At the rSCAN level, Ba2P (Fm-3m) shows a volume of 38.2 Å³ per atom.
According to PET-MAD-S 1.6+D3(BJ) (machine-learned potential), VNIF3 (P-1) has a lowest optical phonon at the zone centre (negative if imaginary) of 49.07 cm⁻¹.
According to DFT-r2SCAN, AlBAs2 (R3m) (-3% uniaxial strain along [1-100]) has a mean transverse strain of 0.576 %.
According to DFT (LDA), MoP (P-6m2) (+1.5% biaxial strain in the (11-20) plane) (remark: without LO-TO splitting) has a top optical phonon of 409 cm⁻¹. In the lab, unstrained MoP (P-6m2) shows a highest zone-centre phonon of 409 cm⁻¹ (single crystal, Raman at room temperature).
At the DFT-HSE06 level, Ca2Ga2Al2Se7S (Pm) shows a theoretical band gap of 1.95 eV.
According to DFT-r2SCAN, AlBN2 (R3m) (-0.75% uniaxial strain along [0001]) has a mean transverse strain of 0.111 %.
At the DFT-PBEsol level, half-Heusler TiPtGe (-3% biaxial strain in the (110) plane) shows a lowest optical phonon at the zone centre (negative if imaginary) of 199.8 cm⁻¹, a mean electronic relative permittivity of 19.01 and a long-wavelength refractive index (mean over directions) of 4.360.
At the PBE0 level, RbKSe6At2 (R3) shows a theoretical smallest direct gap of 2.873 eV.
At the HISS+SOC level, Ba4Li3AgAs4 (Imm2) shows a theoretical band gap of 1.44 eV.
At the DFT-r2SCAN level, CrMn2Ru (Fm-3m) (on the lattice of CrMn2Ni) (remark: doubtful: a control may not isolate what it is meant to, or may not be quite as described) shows a density of states within about 0.2 eV of the Fermi level of 1.241 states/eV per atom, a mean Fermi velocity of 2.474 10⁵ m/s, a spin polarisation near the Fermi level of 2.35 % and a largest spin moment on one atom of 3.484 μB.
At the TM level, Zr2VAl3 (R-3m) shows a net moment of 0.11 μB per atom.
At the DFT-r2SCAN level, La2PtGe3 (Pmm2) shows a density of states within about 0.4 eV of the Fermi level of 0.424 states/eV per atom.